Within r²SCAN+SOC, zirconium incorporated on the tantalum sublattice in Ti3TaC2N2 [R-3m] (1/4 substitution) is found to have a N(E) within ~0.4 eV of EF of 0.354 states/eV per atom.

Within HSE06, silver incorporated on the rhodium sublattice in Zr5Rh2Pt [Fmmm] (1/8 substitution) is found to have a N(E) within ~0.4 eV of EF of 0.790 states/eV per atom.

Mg2Pd5Au5 [C2/m] was studied in vdW-DF-C09, where its N(E) within ~0.4 eV of EF equals 0.381 states/eV per atom.

La5Si3O [Fmmm] was studied in r2SCAN, where its N(E) within ~0.4 eV of EF equals 0.788 states/eV per atom.

Au6CuIn3 [R-3] was studied in r2SCAN, where its N(E) within ~0.4 eV of EF equals 0.297 states/eV per atom.

A neutral vacant carbon site (next to 3 Mo and 3 W) in W3MoC4 [P-6m2] (32 atoms per supercell) was studied in PBEsol, where its N(E) within ~0.4 eV of EF equals 0.253 states/eV per atom.

Within HSE06, a neutral gallium-on-rhodium antisite (next to 2 Ga, 2 Pt and 8 Rh) in Rh6PtGa [C2/m] (32 atoms per supercell) is found to have a N(E) within ~0.4 eV of EF of 0.720 states/eV per atom.

A neutral vacant titanium site in Zr3Ti3Ge2P [P-62m] (27 atoms per supercell) was studied in SOGGA11, where its N(E) within ~0.4 eV of EF equals 0.747 states/eV per atom.

Aluminum incorporated on the platinum sublattice in Y2PtAg [P4/mmm] (1/8 substitution) was studied in SG4, where its N(E) within ~0.4 eV of EF equals 0.678 states/eV per atom.

Cadmium incorporated on the copper sublattice (site 1 of 3) in Pt3Cu5 [Cmmm] (1/20 substitution) was studied in EV93, where its N(E) within ~0.4 eV of EF equals 0.649 states/eV per atom.

Within HSE06, Rb2WF4Cl2 [C2/m] is found to have a N(E) within ~0.4 eV of EF of 0.030 states/eV per atom.

Within HSE06, MoNiB2 [P2_1/m] is found to have a N(E) within ~0.4 eV of EF of 0.205 states/eV per atom.

ScZrTiNbC4 [Imma] was studied in PBEsol, where its N(E) within ~0.4 eV of EF equals 0.185 states/eV per atom, its highest Gamma-point phonon wavenumber of the calculated cell equals 720.1 1/cm and its energy of mixing ΔE_mix (reference states: ScZr2NbC4 and ScTi2NbC4, both in space group Imma) equals 35.77 meV atom⁻¹.

Within r2SCAN, a neutral S vacancy in Zr2CS MAX phase [P63/mmc] (32-atom cell) (remark: doubtful: the average over energy may be far from the value at the Fermi level itself, and can even change the other way) is found to have a N(E) within ~0.4 eV of EF of 0.272 states/eV per atom.

HfZrGe [P-62m] was studied in rVV10, where its N(E) within ~0.4 eV of EF equals 0.647 states/eV per atom.

Within r²SCAN+rVV10, FeGe2 (iron digermanide) [I4/mcm] is found to have a N(E) within ~0.4 eV of EF of 0.404 states/eV per atom, a spin polarization P close to the Fermi level of -5.21 % and a max. atomic spin moment ms of 1.994 μ_B. Experiment gives FeGe2 (I4/mcm) an ordered moment of 1.2 μB (tetragonal Al2Cu type, for Fe).